## Ni-Co-Pd compound NiCo₂Pd (space group P4mm, #99)
HLE17 results
N(E) within ~0.2 eV of E_F: 0.910 states/eV per atom
mean Fermi velocity ⟨v_F⟩: 3.319 10⁵ m/s
spin polarization P close to the Fermi level: -72.95 %
maximum local spin moment: 1.837 μB

## cinnabar-type CdTe
HISS results
calculated bandgap: 1.27 eV
expt.: CdTe (F-43m): band gap 1.45 eV (bulk)

## Sc₂InYN₄ (scandium indium yttrium nitride) (space group P4mm, #99)
ωB97X results
calculated bandgap: 6.16 eV

## Bi2AsP5S12 (space group Pm)
MS1 results
remark: doubtful: it includes the strain energy of another functional's geometry
formation energy: 0.00 eV per atom

## Au6LiAg (space group Cmmm)
DFT-HSE06 results
N(E) within ~0.4 eV of E_F: 0.236 states/eV per atom
highest Gamma-point phonon wavenumber of the calculated cell: 274.1 1/cm

## Ca₂LaNbO₆ (calcium lanthanum niobium oxide) (space group I4/m, #87)
DFT-HSE06 results
calculated smallest direct gap: 4.670 eV

## Ti₃Si₄C₇ (space group R3m, #160), ε_biax = -1% in the (10-10) plane
DFT-PBEsol results
minimum optical phonon frequency ω_min at the Γ point (imaginary modes negative): 33.17 1/cm

## ZnNiO2 (space group Pmmm)
N12 results
maximum local spin moment: 1.255 μB

## Hg₄S₃Se (space group I4/mmm, #139)
optB88-vdW results
N(E) within ~0.2 eV of E_F: 0.517 states/eV per atom
polycrystalline shear modulus in the Voigt-Reuss-Hill approximation: 19.77 GPa
modulus of elasticity (Hill average): 53.85 GPa
second-order elastic constant C11: 89.19 GPa
second-order elastic constant C12: 52.59 GPa
second-order elastic constant C13: 51.67 GPa

## Ag2InSnSb2 (space group R3m), -0.75% uniaxial strain along [0001]
SCAN results
N(E) within ~0.2 eV of E_F: 0.377 states/eV per atom

## Al₂AsSb (space group R3m, #160)
DFT-HSE06 results
calculated bandgap: 1.15 eV

## Pt-Co-Al compound Pt₂CoAl₃ (space group P4/mmm, #123)
HISS results
remark: without LO-TO splitting
highest Γ-point phonon frequency: 407 1/cm

## Hf-Ta-Zn compound HfTaZn₂ (space group P4/mmm, #123)
DFT-PBEsol results
second-order elastic constant C13: 114.4 GPa
second-order elastic constant C33: 189.1 GPa
second-order elastic constant C44: 110.2 GPa
unscreened plasma energy averaged over polarisation directions: 5.036 eV
intraband plasma frequency ω_p (E ∥ ab): 5.585 eV
intraband plasma frequency ω_p (E ∥ c): 3.698 eV

## ZrTa₂MoSi₂ (zirconium tantalum molybdenum silicide) (space group Cm, #8)
DFT-PBEsol results
K_0: 204 GPa

## InAlS₃ (indium aluminum sulfide) (space group R3m, #160)
r2SCAN+D3(BJ) results
atomic volume: 21.8 Å³ per atom

## YZrF6 (space group Fm-3m), +0.5% uniaxial strain along [110]
DFT-r2SCAN results
atomic volume: 19.7 Å³ per atom

## AgGeSeS₂ (space group C2/m, #12), ε_biax = +3% in the (001) plane
optB88-vdW results
N(E) within ~0.2 eV of E_F: 0.619 states/eV per atom

## AsPTe₃ (space group Cm, #8)
PET-OMat-S+D3(BJ) (machine-learned potential) results
minimum optical phonon frequency ω_min at the Γ point (imaginary modes negative): 50.78 1/cm

## Mo3Nb (space group Cmcm)
optB86b-vdW results
N(E) within ~0.2 eV of E_F: 0.479 states/eV per atom

## tetragonal InTe
DFT-HSE06 results
atomic volume: 33.0 Å³ per atom
expt.: InTe (Fm-3m): volume 29.22 Å³/atom (diffraction)

## BiK₂OF₅ (space group I4mm, #107)
DFT-HSE06 results
remark: without LO-TO splitting
highest Γ-point phonon frequency: 697 1/cm

## Na₃LaO₃ (sodium lanthanum oxide) (space group Pm-3m, #221)
DFT-PBEsol results
atomic volume: 16.2 Å³ per atom

## KSe (potassium selenide) (space group P6₃/mmc, #194)
DD-RSH-CAM results
calculated bandgap: 3.08 eV

## RuRb₂O₂Cl₄ (space group I4/mmm, #139)
DFT (LDA) results
remark: doubtful
electron effective mass: 7.52 m₀

## ZrSiC₂ (space group P3m1, #156)
SOGGA11 results
second-order elastic constant C13: 129.2 GPa
second-order elastic constant C33: 234.9 GPa
second-order elastic constant C44: 30.89 GPa
ν_H: 0.361
longitudinal sound velocity v_l (polycrystalline): 7.252 km s⁻¹
transverse acoustic velocity v_T in polycrystalline form: 3.383 km s⁻¹

## Ru-Al compound Ru₂Al₃ (space group I4/mmm, #139), applied [100]–[001] shear of +1.12%
PET-MAD-S 1.6 (machine-learned potential) results
strain energy E_s: 0.655 meV per atom
shear stress τ: 1.373 GPa

## Rb₄ZnP₂ (rubidium zinc phosphide) (space group R-3m, #166)
DFT-HSE06 results
calculated bandgap: 1.36 eV

## SrCuSi (strontium copper silicide) (space group P-6m2, #187)
DFT-r2SCAN results
ρ_0λ within the basal plane: 10.63 10⁻¹⁶ Ω m²
ρλ figure of merit for c-axis transport: 67.58 10⁻¹⁶ Ω m²

## NiZrGeSi (space group Pmn2₁, #31)
DFT-HSE06 results
calculated bandgap: 0.00 eV

## Hf-Zr-Rh compound Hf₂ZrRh (space group P4/mmm, #123)
DFT-PBEsol results
formation energy: -0.46 eV per atom

## AlGaNP (space group R3m, #160), ε_biax = -1% in the (0001) plane
DFT-HSE06 results
strain energy E_s: 2.376 meV per atom
direction-averaged in-plane stress σ_ip (positive for tension): -2.461 GPa

## RbY₂TlSe₄ (rubidium yttrium thallium selenide) (space group P-6m2, #187)
DFT-HSE06 results
remark: doubtful: it includes the strain energy of another functional's geometry
formation energy: -1.78 eV per atom